ordered In0.5Ga0.25Al0.25As0.75P0.25 in Cm, No. 8, +1.2% biaxial strain in the (001) plane; PBEsol; atomic volume 25.0 Å³ per atom
Ti4AlN3 in P63/mmc; WC; atomic volume 11.2 Å³ per atom [experiment: volume = 11.33 Å³/atom (diffraction)]